Simulation summary

cubic Laves phase ZrCr2
functional: RPBE
polycrystalline shear modulus G: 55.9 GPa
polycrystalline elastic modulus E: 151 GPa
Poisson's ratio of a randomly oriented polycrystal: 0.352
elastic stiffness c11: 239 GPa
elastic stiffness c12: 137 GPa
elastic stiffness c13: 137 GPa

rock-salt VN
functional: DFT (PBEsol)
polycrystalline shear modulus G: 171 GPa
polycrystalline elastic modulus E: 440 GPa
Poisson's ratio of a randomly oriented polycrystal: 0.288
elastic stiffness c11: 683 GPa
elastic stiffness c12: 178 GPa
elastic stiffness c13: 178 GPa
experiment: shear modulus 142 GPa (NaCl type), Young's modulus 357 GPa (NaCl type); VN (Fm-3m): Poisson's ratio 0.256 (film, VRH average of measured elastic constants), C12 135 GPa (film, line-focus acoustic microscopy); VN (cubic, Fm-3m): C11 530 GPa (epitaxial single-crystal film on MgO(001), 1.2 um thick, SAW velocity directional variation)

cubic Laves phase CeAl2
functional: vdW-DF-cx
polycrystalline shear modulus G: 50.0 GPa
polycrystalline elastic modulus E: 123 GPa
Poisson's ratio of a randomly oriented polycrystal: 0.231
elastic stiffness c11: 165 GPa
elastic stiffness c12: 32.1 GPa
elastic stiffness c13: 32.1 GPa
experiment: Poisson's ratio 0.168

Ta (Im-3m)
functional: HSE06 hybrid DFT
polycrystalline shear modulus G: 69.0 GPa
polycrystalline elastic modulus E: 186 GPa
Poisson's ratio of a randomly oriented polycrystal: 0.348
elastic stiffness c11: 275 GPa
elastic stiffness c12: 169 GPa
elastic stiffness c13: 169 GPa
experiment: shear modulus 69 GPa (annealed), Young's modulus 185 GPa (bcc), Poisson's ratio 0.35 (body-centered cubic), C11 260.9 GPa (single crystal, 300 K), C12 161 GPa (single crystal, 300 K)

alunite (KAl3(SO4)2(OH)6)
functional: HSE06 hybrid DFT
polycrystalline shear modulus G: 46.7 GPa
polycrystalline elastic modulus E: 109 GPa
Poisson's ratio of a randomly oriented polycrystal: 0.172
elastic stiffness c11: 179 GPa
elastic stiffness c12: 44.2 GPa
elastic stiffness c13: 19.0 GPa

HoMnO3 (P6_3cm, #185)
functional: r2SCAN meta-GGA
polycrystalline shear modulus G: 79.3 GPa
polycrystalline elastic modulus E: 207 GPa
Poisson's ratio of a randomly oriented polycrystal: 0.302
elastic stiffness c11: 237 GPa
elastic stiffness c12: 118 GPa
elastic stiffness c13: 135 GPa

zinc-blende ZnTe
functional: HSEsol
polycrystalline shear modulus G: 25.7 GPa
polycrystalline elastic modulus E: 66.2 GPa
Poisson's ratio of a randomly oriented polycrystal: 0.288
elastic stiffness c11: 74.5 GPa
elastic stiffness c12: 40.9 GPa
elastic stiffness c13: 40.9 GPa
experiment: shear modulus 23 GPa (polycrystal, 298 K), Young's modulus 60 GPa (polycrystal, 298 K), Poisson's ratio 0.3, C11 72.2 GPa (cubic), C12 40.7 GPa (cubic)

hexagonal ReB2
functional: BEEF-vdW
polycrystalline shear modulus G: 273 GPa
polycrystalline elastic modulus E: 644 GPa
Poisson's ratio of a randomly oriented polycrystal: 0.180
elastic stiffness c11: 636 GPa
elastic stiffness c12: 155 GPa
elastic stiffness c13: 119 GPa
experiment: shear modulus 276 GPa (polycrystal, 300 K, resonant ultrasound spectroscopy), Young's modulus 712 GPa (polycrystal, nanoindentation), Poisson's ratio 0.21 (hexagonal ReB2 type, 295 K, resonant ultrasound spectroscopy), C11 674 GPa (hexagonal ReB2 type, 295 K, resonant ultrasound spectroscopy), C12 192 GPa (hexagonal ReB2 type, 295 K, resonant ultrasound spectroscopy), C13 185 GPa (295 K, resonant ultrasound spectroscopy)

PbF2 (Fm-3m, #225)
functional: HSE06+D3
polycrystalline shear modulus G: 25.2 GPa
polycrystalline elastic modulus E: 68.0 GPa
Poisson's ratio of a randomly oriented polycrystal: 0.351
elastic stiffness c11: 113 GPa
elastic stiffness c12: 57.5 GPa
elastic stiffness c13: 57.5 GPa
experiment: shear modulus 22.97 GPa (fluorite, single crystal, 300 K, Hill average of single-crystal constants, ultrasonic pulse), Young's modulus 60.6 GPa (β), Poisson's ratio 0.334 (fluorite, single crystal, 298 K, Hill average of single-crystal constants, resonance), C11 88.8 GPa (fluorite, single crystal), C12 47.2 GPa (fluorite, single crystal)

Ca4GdO(BO3)3 (Cm, #8)
functional: revPBE+D3
polycrystalline shear modulus G: 40.6 GPa
polycrystalline elastic modulus E: 107 GPa
Poisson's ratio of a randomly oriented polycrystal: 0.321
elastic stiffness c11: 163 GPa
elastic stiffness c12: 64.0 GPa
elastic stiffness c13: 79.2 GPa

skutterudite CoAs3 (Im-3)
functional: HSE06+D3
polycrystalline shear modulus G: 109 GPa
polycrystalline elastic modulus E: 260 GPa
Poisson's ratio of a randomly oriented polycrystal: 0.191
elastic stiffness c11: 308 GPa
elastic stiffness c12: 56.4 GPa
elastic stiffness c13: 56.4 GPa

α-Fe2O3 (R-3c, #167)
functional: HSE06 hybrid DFT
polycrystalline shear modulus G: 94.0 GPa
polycrystalline elastic modulus E: 247 GPa
Poisson's ratio of a randomly oriented polycrystal: 0.313
elastic stiffness c11: 371 GPa
elastic stiffness c12: 176 GPa
elastic stiffness c13: 142 GPa
experiment: shear modulus 91.04 GPa (α-Al2O3 type (trigonal), polycrystal, 298 K, resonance), Young's modulus 228 GPa (298 K), Poisson's ratio 0.308 (hematite, polycrystal, 298 K, ultrasonic interferometry), C11 355.9 GPa (single crystal, 298 K, ultrasonic)